{"compound": "Na2SnCl4", "space_group": "Fmm2", "method": "G0W0 with spin-orbit coupling", "calculated bandgap [eV]": 3.9}
{"compound": "CaO2", "space_group": "Immm", "method": "HSE", "calculated bandgap [eV]": 4.1}
{"compound": "beta-GaAlO3", "method": "DD-r²SCANH with spin-orbit coupling", "calculated bandgap [eV]": 6.8, "experimental value": "GaAlO3 (alloy, R-3c): band gap = 6.45 eV (film, XPS energy-loss onset)"}
{"compound": "chalcopyrite LiInTe2", "method": "HSE", "calculated bandgap [eV]": 2.3, "experimental value": "band gap = 1.5 eV (tetragonal, direct)"}
{"compound": "Li7Nb8O24", "space_group": "P1", "method": "HSE", "calculated bandgap [eV]": 2.3}
{"compound": "Y2Mn3Fe", "space_group": "R-3m", "method": "r²SCAN", "calculated bandgap [eV]": 0.0}
{"compound": "Ge6S7", "space_group": "Cmcm", "method": "HSE", "calculated bandgap [eV]": 1.5}
{"compound": "MgCdCl4", "space_group": "P2/m", "method": "HSE06+D3", "calculated bandgap [eV]": 5.4}
{"compound": "monoclinic YNiO3", "method": "r²SCAN+U", "calculated bandgap [eV]": 0.3}
{"compound": "Ba2SrO3", "space_group": "Immm", "method": "evGW0", "calculated bandgap [eV]": 4.4}
{"compound": "ZnGa3ON3", "space_group": "P3m1", "method": "HSE", "calculated bandgap [eV]": 2.7}
{"compound": "Ca4HfTi3Si4O20", "space_group": "P-1", "method": "PBE0", "calculated bandgap [eV]": 5.7}
{"compound": "Sr3Pb2Ti6SnO18", "space_group": "Cm", "method": "HSE", "calculated bandgap [eV]": 2.8}
{"compound": "Bi2S3", "space_group": "P21/m", "method": "DD-r²SCANH with spin-orbit coupling", "calculated bandgap [eV]": 1.2, "experimental value": "Bi2S3 (Pnma): band gap = 1.28 eV"}
{"compound": "ilmenite-type ZnSnO3", "space_group": "R-3", "method": "HSE", "calculated bandgap [eV]": 3.4, "experimental value": "band gap = 3.7 eV (powder, optical absorption)"}
{"compound": "LaZn3Sb3", "space_group": "R-3", "method": "HSEsol", "calculated bandgap [eV]": 0.5}